Q: What does GGA-PBEsol give for In$_{2}$ScGaO$_{6}$ (No. 187)?
A: The elastic constant C$_{33}$ is 264.4 GPa, the elastic constant C$_{44}$ is 75.62 GPa, the Poisson's ratio ν$_{H}$ in the Hill approximation is 0.329, the polycrystalline longitudinal elastic wave velocity v$_{l}$ is 6.626 km s⁻¹, the transverse wave speed c$_{T}$ in a polycrystalline solid is 3.343 km s⁻¹ and the elastic-constant Debye temperature T$_{D}$ is 485.4 K.

Q: What does RPBE give for RuMoSi$_{4}$ (No. 67)?
A: The N(E) within ~0.4 eV of E$_{F}$ is 0.184 states/eV per atom.

Task: estimate the PBE+D3(BJ) result for MoWS4 (C2/m) (-1% biaxial strain in the (100) plane) (remark: doubtful).
Answer: electron band mass 0.53 m₀

Q: What does r²SCAN give for CsLiMoO4 (F-43m)?
A: The lowest optical phonon frequency at Γ (imaginary shown as negative) is -72.58 cm^-1.

Q: What does r2SCAN+D4 give for chalcopyrite MgSiN$_{2}$?
A: The calculated band gap is 4.05 eV.
In experiments on MgSiN2 (wurtzite-type superstructure, orthorhombic, Pna21), the band gap is 5.6 eV (powder, X-ray absorption and emission spectroscopy).

Q: What does GGA-PBEsol give for C15 HfV$_{2}$ (No. 227)?
A: The formation energy per atom is 0.03 eV atom⁻¹.

Q: What does GGA-PBE give for CoNiO2 (R-3m) (-1.2% biaxial strain in the (11-20) plane)?
A: The magnetization M is 0.25 μB/atom.

Task: estimate the SevenNet-0 (machine-learned potential) result for InAu$_{2}$Sb (No. 187) (remark: without LO-TO splitting).
Answer: ω$_{max}$(Γ) 106 cm^-1

Task: estimate the GGA-PBE result for a free-standing 2D crystal of CuBr$_{2}$ (remark: doubtful).
Answer: a 3.501 angstrom and unit-cell parameter b 8.106 angstrom

Task: estimate the GGA-PBE result for Ta3NbC4 (Pm-3m) (+1.6% biaxial strain in the (001) plane).
Answer: DOS at E$_{F}$ 0.349 states/eV per atom and average in-plane normal stress (+ tensile, − compressive) 9.762 GPa

Q: What does GGA-PBEsol give for ScZrGa$_{2}$ (No. 47)?
A: The D$_{calc}$ is 6.321 g cm⁻³, the mean distance to the closest neighbouring atom is 2.905 angstrom, the a is 3.045 angstrom, the unit-cell parameter b is 3.926 angstrom, the unit-cell edge length c is 6.057 angstrom and the mean bond length between the Zr site and its 12 nearest neighbours is 2.958 angstrom.

Q: What does GFN1-xTB (tight binding) give for SnSi9 (I-4m2) (+1% uniaxial strain along [001], other dimensions held)?
A: The elastic strain energy is 0.876 meV atom⁻¹ and the uniaxial stress σ (positive in tension) is 1.213 GPa.

Task: estimate the DFT-LDA result for Heusler Co$_{2}$MnSb (No. 225).
Answer: largest on-site spin moment 3.190 μ_B, Poisson's ratio ν$_{H}$ in the Hill approximation 0.400, polycrystalline longitudinal elastic wave velocity v$_{l}$ 5.119 km s⁻¹, transverse wave speed c$_{T}$ in a polycrystalline solid 2.093 km s⁻¹ and elastic-constant Debye temperature T$_{D}$ 303.6 K

Q: What does r²SCAN give for Ta$_{3}$Mo$_{3}$C$_{2}$N (No. 143)?
A: The D$_{calc}$ is 12.33 g cm⁻³, the mean distance to the closest neighbouring atom is 2.115 angstrom, the a is 5.269 angstrom, the unit-cell edge length c is 4.868 angstrom and the mean bond length between the Mo site and its 3 nearest neighbours is 2.105 angstrom.

Q: What does PBE+D3(BJ) give for trigonal Re4Se5Te3 (P3m1, No. 156)?
A: The average volume per atom is 20.9 Å3/atom.

Task: estimate the PET-MAD-S 1.6 (machine-learned potential) result for epsilon-FeSi (No. 198) (-1% biaxial strain in the (111) plane).
Answer: lowest optical phonon frequency at Γ (imaginary shown as negative) 208.1 cm^-1